HSE06+D3 run on ordered Hf0.75Zr0.25S2 in R-3m, #166, nanosheet, 2-layer stack finished: computed minimum direct band gap = 1.938 eV
rVV10 run on ordered ReSe0.5Te1.5 in P-1, #2, nanosheet, 1L nanosheet finished: computed minimum direct band gap = 1.108 eV
GAM run on PbO in P212121, (001) surface, 13.0 Å film finished: computed minimum direct band gap = 1.969 eV [experimental value: bulk PbO (P4/nmm): smallest direct gap = 2.84 eV (300 K, optical absorption)]
N12-SX run on SrSiAs2 in I-42d, (110) surface, 12.6 Å film finished: computed minimum direct band gap = 1.975 eV
TASK run on CdHgS2 in Pna21, (100) surface, 7.2 Å film finished: computed minimum direct band gap = 2.096 eV
r2SCAN run on AlB3As4 in R3m, (11-20) surface, 7.0 Å film finished: computed minimum direct band gap = 1.211 eV
PBEsol run on RbSb2 in C2/m, #12 finished: computed minimum direct band gap = 0.695 eV
HSE06 run on HgGeS in P3m1, #156, (11-20) surface plane, 7.1 Å thick film finished: computed minimum direct band gap = 1.745 eV
HISS run on CdSiSb2, slab model of the (110) surface, ~9 Å thick, indexed on the ordered crystal's axes finished: computed minimum direct band gap = 1.002 eV
r²SCAN+rVV10 run on K2CuNbSe4 in Fddd, (010) surface, 16.7 Å film finished: computed minimum direct band gap = 1.447 eV
HISS run on Ga3Al2P4Sb in Cm, (010) surface, 7.9 Å film finished: computed minimum direct band gap = 2.229 eV
r²SCAN-L run on ordered W0.6Mo0.4SSe in Cm, #8, nanosheet, 2-layer stack finished: computed minimum direct band gap = 1.563 eV